DFT results

Formula	Space group	Case	Method	Volume [Å^3/atom]	expt.
Cs2CuRhF6	Fm-3m	-	PET-MAD-S 1.6 (machine-learned potential)	15.6	-
In4BiAs2Sb	C222	P-4m2 order	PBEsol	32.1	-
Ti2Ag	I4/mmm	-1.5% uniaxial strain along [001]	r²SCAN+D3(BJ)	16.7	-
Sc2Se2Te	R3m	-	r²SCAN+rVV10	25.8	-
CuInS2	P1	-	MACE-MPA-0 (machine-learned potential)	21.9	CuInS2 (I-42d): volume = 21.20 Å³/atom (diffraction)
NiAgPd2In2	P3m1	-	r2SCAN	16.3	-
GaAl4B3N8	P3m1	-	r²SCAN+D3(BJ)	13.1	-
Ru2NiAgAl2	P4mm	at 5 GPa	r2SCAN	13.2	-
Rh3Au	Cmmm	-	LDA	14.2	-
C18H10Cl2O2S2	P-1	-0.75% uniaxial strain along [100]	PET-OMAD-S+D3(BJ) (machine-learned potential)	10.5	unstrained C18H10Cl2O2S2 (P-1): volume = 11.20 Å³/atom (130 K, diffraction)
Zn2Al	C2/c	-	r2SCAN	15.3	-
ordered Hg0.5Zn0.5S0.5Se0.5	R3m	-	PBEsol	23.9	-